trigonal Ti2SiWC4 in P3m1 / HSE06 / density of states within about 0.2 eV of the Fermi level: 0.197 states/eV per atom
monoclinic Pt2Ge2TeSe in P21 / PBEsol / volume: 19.4 Å³/atom
monoclinic AlGaCu2O2Se2 in C2 / mBEEF (remark: doubtful: it includes the strain energy of another functional's geometry) / formation energy: -1.06 eV/atom
orthorhombic HfSiO4 in Cmmm / r²SCAN / density: 7.386 g/cm³ / mean distance to the nearest neighbour: 1.844 Å / lattice constant a: 6.325 Å / lattice constant b: 6.517 Å / lattice constant c: 2.951 Å / mean distance from the Hf site to its 6 nearest neighbours: 2.058 Å [lab value: HfSiO4 (hafnon, zircon type, I41/amd): density = 7 g/cm³]
tetragonal SiGeO4 in I-4, shear strain of +3.6% between the [100] and [001] directions / HSEsol / calculated band gap: 6.73 eV
Y2ZnSnN4 in Pm / PBEsol (remark: without LO-TO splitting) / highest zone-center phonon: 605 cm-1
D022 Ni3Nb / r²SCAN / volume: 12.1 Å³/atom [lab value: volume = 12.14 Å³/atom (diffraction)]
cubic Sn2Ru in Fm-3m / v2-sregTM / density of states within about 0.2 eV of the Fermi level: 0.838 states/eV per atom / mean Fermi velocity: 5.276 10⁵ m/s
monoclinic Sr5N2Se2 in C2/m, under biaxial strain of +3% in the (001) plane / r²SCAN / volume: 27.6 Å³/atom
monoclinic Zn4Pb6Se2TeS7 in Pm / r²SCAN / hole mass (harmonic mean over directions): 0.664 m_e
tetragonal TaTl2SCl5 in I4mm / HSE06 / formation energy: -1.24 eV/atom
tetragonal GaAlPd5Cd in I4mm / HSE06 (remark: doubtful: it includes the strain energy of another functional's geometry) / formation energy: -0.78 eV/atom